- TiTaO4 (space group P-421m, #113), under biaxial strain of -0.75% in the (001) plane: r2SCAN meta-GGA lattice parameter along the a axis 4.675 Å, c lattice constant 6.184 Å, volumetric mass density 7.195 g/cc, ⟨d_NN⟩ 1.968 Å, shortest Ti–neighbor distance in the first coordination shell 1.969 Å, distance from titanium to the furthest atom in its first coordination sphere 2.104 Å
- CuIn2Se3Br (space group P1, #1): DFT (PBE) lattice parameter along the a axis 5.865 Å, b-axis lattice constant 5.969 Å, c lattice constant 7.145 Å, volumetric mass density 4.915 g/cc, ⟨d_NN⟩ 2.499 Å, shortest Br–neighbor distance in the first coordination shell 2.745 Å
- Co3As4O6F6 (space group I-43m): PBE+U lattice parameter along the a axis 8.135 Å
- ZnSiPBi (space group R3m), at 0.5 GPa: DFT (PBE) lattice parameter along the a axis 4.046 Å, c lattice constant 21.08 Å, volumetric mass density 5.558 g/cc, ⟨d_NN⟩ 2.449 Å, shortest P–neighbor distance in the first coordination shell 2.341 Å, distance from phosphorus to the furthest atom in its first coordination sphere 2.431 Å
- TiW (space group P21/m, #11), under biaxial strain of +1.5% in the (001) plane: DFT (PBEsol) lattice parameter along the a axis 2.787 Å, b-axis lattice constant 4.530 Å, c lattice constant 5.148 Å, volumetric mass density 12.07 g/cc, ⟨d_NN⟩ 2.678 Å, shortest W–neighbor distance in the first coordination shell 2.678 Å
- rutile TiO2 (space group P42/mnm), +0.5% biaxial strain in the (001) plane: r2SCAN meta-GGA lattice parameter along the a axis 4.620 Å, c lattice constant 2.944 Å, volumetric mass density 4.221 g/cc, ⟨d_NN⟩ 1.948 Å, shortest O–neighbor distance in the first coordination shell 1.948 Å, distance from oxygen to the furthest atom in its first coordination sphere 1.992 Å; vs experimental value: unstrained TiO2 (rutile, P42/mnm): a = 4.584, c = 2.953 Å, density 4.1 g/cm³ (powder)
- Ti2Ta2Ni2C (space group I-4m2, #119): DFT (PBE) lattice parameter along the a axis 8.172 Å, c lattice constant 11.49 Å
- Hf3ZrCN3 (space group Pmm2, #25), under biaxial strain of -3% in the (001) plane: DFT (PBEsol) lattice parameter along the a axis 3.113 Å, b-axis lattice constant 4.390 Å, c lattice constant 6.562 Å, volumetric mass density 12.60 g/cc, ⟨d_NN⟩ 2.196 Å, shortest Zr–neighbor distance in the first coordination shell 2.196 Å
- TaWGe2Si2 (space group C2/m, #12): DFT (PBEsol) lattice parameter along the a axis 8.770 Å, b-axis lattice constant 3.283 Å, c lattice constant 6.560 Å, volumetric mass density 10.74 g/cc, ⟨d_NN⟩ 2.677 Å, lattice angle β of the conventional cell 112.0 deg
- Eu4PdZn12 (space group Im-3m, #229): PBE+U lattice parameter along the a axis 8.943 Å
- Na6PBi (space group P-6m2, #187), under biaxial strain of +0.75% in the (0001) plane: DFT (PBEsol) lattice parameter along the a axis 5.221 Å, c lattice constant 9.189 Å, volumetric mass density 2.893 g/cc, ⟨d_NN⟩ 2.952 Å, shortest Bi–neighbor distance in the first coordination shell 3.014 Å, distance from bismuth to the furthest atom in its first coordination sphere 3.454 Å
- HgZnTe2 (space group R3m, #160): r2SCAN meta-GGA lattice parameter along the a axis 4.481 Å, c lattice constant 44.13 Å, volumetric mass density 6.765 g/cc, ⟨d_NN⟩ 2.716 Å, shortest Hg–neighbor distance in the first coordination shell 2.807 Å, distance from mercury to the furthest atom in its first coordination sphere 2.824 Å
- GaAsP2Se6 (space group P21, #4), under biaxial strain of -1% in the (100) plane: DFT (PBEsol) lattice parameter along the a axis 6.624 Å, b-axis lattice constant 7.350 Å, c lattice constant 9.598 Å, volumetric mass density 4.838 g/cc, ⟨d_NN⟩ 2.298 Å, shortest Se–neighbor distance in the first coordination shell 2.152 Å
- Pt4GeSi3 (space group Pm, #6), -1% uniaxial deformation along [010]: DFT (PBEsol) lattice parameter along the a axis 5.651 Å, b-axis lattice constant 3.587 Å, c lattice constant 5.993 Å, volumetric mass density 12.81 g/cc, ⟨d_NN⟩ 2.433 Å, shortest Ge–neighbor distance in the first coordination shell 2.506 Å
- Dy2Fe11Co6C3 (space group R-3m, #166): DFT (PBE) lattice parameter along the a axis 8.580 Å, c lattice constant 12.36 Å
- scandium aluminate (space group R3, #146): DFT (PBEsol) lattice parameter along the a axis 5.053 Å, c lattice constant 27.13 Å, volumetric mass density 3.984 g/cc, ⟨d_NN⟩ 1.933 Å, shortest Al nearest-neighbor distance 1.878 Å; vs experimental value: ScAlO3 (perovskite, Pnma): density 4.28 g/cm³
- hcp indium: r2SCAN meta-GGA lattice parameter along the a axis 3.378 Å, c lattice constant 5.371 Å, volumetric mass density 7.185 g/cc, ⟨d_NN⟩ 3.319 Å; vs experimental value: In (face-centred tetragonal, I4/mmm): density 7.3 g/cm³ (293.2 K)
- InNbS4 (space group P-6m2, #187), +1% uniaxial deformation along [11-20]: PBE+D3(BJ) lattice parameter along the a axis 3.396 Å, c lattice constant 11.97 Å, volumetric mass density 4.633 g/cc, ⟨d_NN⟩ 2.542 Å, shortest Nb–neighbor distance in the first coordination shell 2.486 Å, distance from niobium to the furthest atom in its first coordination sphere 2.493 Å
- strontium stannate (space group P4/mbm, #127), under biaxial strain of +0.8% in the (001) plane: DFT (PBE) lattice parameter along the a axis 5.791 Å, c lattice constant 4.158 Å, volumetric mass density 6.058 g/cc, ⟨d_NN⟩ 2.195 Å, shortest Sr–neighbor distance in the first coordination shell 2.635 Å, distance from strontium to the furthest atom in its first coordination sphere 2.895 Å; vs experimental value: unstrained SrSnO3 (orthorhombic, Pnma): density 6.56 g/cm³ (powder, X-ray density)
- Pd6GeSi2 (space group P-62m, #189): r2SCAN meta-GGA lattice parameter along the a axis 6.546 Å, c lattice constant 3.519 Å, volumetric mass density 9.756 g/cc, ⟨d_NN⟩ 2.477 Å, shortest Ge–neighbor distance in the first coordination shell 2.509 Å, distance from germanium to the furthest atom in its first coordination sphere 2.590 Å
- PtPdTe2S2 (space group Pm), +0.8% biaxial strain in the (001) plane: r²SCAN+D3(BJ) lattice parameter along the a axis 4.892 Å, b-axis lattice constant 3.845 Å, c lattice constant 6.602 Å, volumetric mass density 8.303 g/cc, ⟨d_NN⟩ 2.526 Å, shortest S–neighbor distance in the first coordination shell 2.458 Å
- MgZnO2 (space group P-4m2, #115): DFT (PBEsol) lattice parameter along the a axis 3.238 Å, c lattice constant 9.039 Å, volumetric mass density 4.265 g/cc, ⟨d_NN⟩ 1.971 Å, shortest Mg–neighbor distance in the first coordination shell 1.967 Å, distance from magnesium to the furthest atom in its first coordination sphere 1.982 Å
- sodium selenate (space group Fddd, #70), +2.4% uniaxial deformation along [001]: DFT (PBE) lattice parameter along the a axis 6.144 Å, b-axis lattice constant 10.32 Å, c lattice constant 13.08 Å, volumetric mass density 3.026 g/cc, ⟨d_NN⟩ 1.892 Å, shortest O–neighbor distance in the first coordination shell 1.677 Å; vs experimental value: Na2SeO4 (Fddd): a = 6.099, b = 10.163, c = 12.59 Å (diffraction, on the paper's own axes); unstrained Na2SeO4 (orthorhombic, Fddd): density 3.213 g/cm³
- Li2NiAlO4 (space group C2/m, #12): DFT (PBEsol) lattice parameter along the a axis 9.618 Å, b-axis lattice constant 2.842 Å, c lattice constant 4.854 Å, volumetric mass density 4.161 g/cc, ⟨d_NN⟩ 1.938 Å, lattice angle β of the conventional cell 100.3 deg